At the DFT-r2SCAN level, MoB2O6 (P-1) shows a cell volume per atom of 14.6 Å3/atom.
According to DFT-HSE06, TaAlN2 (P6_3/mmc) has a cell volume per atom of 9.3 Å3/atom.
At the DFT-r2SCAN level, Ta4Tl2O11 (C222_1) shows a cell volume per atom of 12.8 Å3/atom.
At the DFT-r2SCAN level, Ba2Zr7O16 (P63/m) shows a cell volume per atom of 13.2 Å3/atom.
According to r2SCAN+U, LiTiO(PO4) (Pnma) has a cell volume per atom of 10.7 Å3/atom. In the lab, it shows a volume of 10.67 Å³/atom (diffraction).
At the DFT-r2SCAN level, NbMnCo3Si (R3m) shows a cell volume per atom of 12.3 Å3/atom.
According to DFT-r2SCAN, Pt3U (P6_3/mmc) has a cell volume per atom of 17.8 Å3/atom. Measurements on it find a volume of 17.62 Å³/atom (diffraction).
At the DFT-r2SCAN level, PbAl3Au2 (P4/nmm) shows a cell volume per atom of 19.8 Å3/atom.